Computed values

1. hexagonal YScS2 (space group P63/mmc): r²SCAN formation energy per atom -2.18 eV per atom
2. orthorhombic BeCN2 (space group Fmm2): HSE calculated energy gap 4.06 eV
3. tetragonal PtZnGe (space group P42/mmc): anisotropic Eliashberg theory in r²SCAN Tc within anisotropic Migdal-Eliashberg theory at the r2SCAN level 4.1 K
4. orthorhombic Ca3Ni2Ge3 (space group Cmcm): r²SCAN magnetization M 0.00 μB per atom
5. rhombohedral In3SbTe3 (space group R3m): r²SCAN+rVV10 theoretical density 5.70 g/cc, energy above the convex hull of competing phases 13 meV/atom, cohesive energy of the solid 2.97 eV per atom
6. orthorhombic YPb2 (space group Cmcm): r²SCAN calculated energy gap 0.00 eV
7. ZnZr(BO3)2 (space group R-3): r²SCAN+rVV10 formation energy per atom -2.77 eV per atom
8. orthorhombic MgGa2SiN4 (space group Pmn21): r²SCAN CBM effective mass 0.28 m₀
9. cinnabar-type mercury selenide: r²SCAN+rVV10, averaged at 300 K average hole effective mass 1.47 m₀; vs measured: HgSe (zinc blende, F-43m): hole mass 0.78 m_e (single value)
10. orthorhombic Zn2AlPS2 (space group Imm2): HSE calculated minimum vertical gap between the valence and conduction bands 3.42 eV
11. tetragonal ThSnSb (space group P4/nmm): anisotropic Eliashberg theory in PBEsol superconducting critical temperature Tc (anisotropic Migdal–Eliashberg) 0.8 K
12. 3R-AgRhO2: r²SCAN+rVV10 volume 12.6 Å^3/atom
13. hexagonal CaMn2As2 (space group P63/mmc): r²SCAN theoretical density 4.60 g/cc, energy above the convex hull of competing phases 34 meV/atom, cohesive energy of the solid 3.74 eV per atom
14. anti-Ruddlesden-Popper Ba4Sb2O (space group I4/mmm): r²SCAN+rVV10 theoretical density 5.35 g/cc, energy above the convex hull of competing phases -62 meV/atom, cohesive energy of the solid 4.29 eV per atom
15. CsHBr2 (space group Immm): PBE0 volume 40.3 Å^3/atom
16. tetragonal LiScSn2 (space group P4/mmm): r²SCAN theoretical density 5.62 g/cc, energy above the convex hull of competing phases 12 meV/atom, cohesive energy of the solid 3.54 eV per atom, DOS(EF) 0.39 per eV per atom
17. orthorhombic scandium(III) telluride (space group Fddd): HSE magnetization M 0.00 μB per atom
18. rhombohedral CuNbBr3Cl3 (space group R3): r²SCAN+D4 volume 26.6 Å^3/atom
19. Cs2KSbF6 (space group R3): r²SCAN energy above the convex hull of competing phases 52 meV/atom
20. rock-salt InSb (space group Fm-3m): r²SCAN+rVV10 hyperbolic bandwidth 0.00 eV, C*ab 2, color coordinate L* 91, a* (CIE 1976 L*a*b*) -2, b* color value (+ yellow, − blue) 2, minimum ħω_p over polarizations 7.80 eV
21. cubic LuIr2 (space group Fd-3m): r²SCAN volume 17.3 Å^3/atom; vs measured: volume 17.30 Å³/atom (diffraction)
22. NaTlI2 (space group I4/mcm): DFT-LDA theoretical density 6.18 g/cc
23. LiPdCd2 (space group Fm-3m): r²SCAN, for the best-conducting or the mean polarisation (remark: above a zero of ε1 at 7.66 eV that is too damped to count) lowest plasmon energy ħω_p (highest-conductivity or averaged polarization) 10.44 eV
24. CaPd2H (space group Fd-3m): r²SCAN volume 16.1 Å^3/atom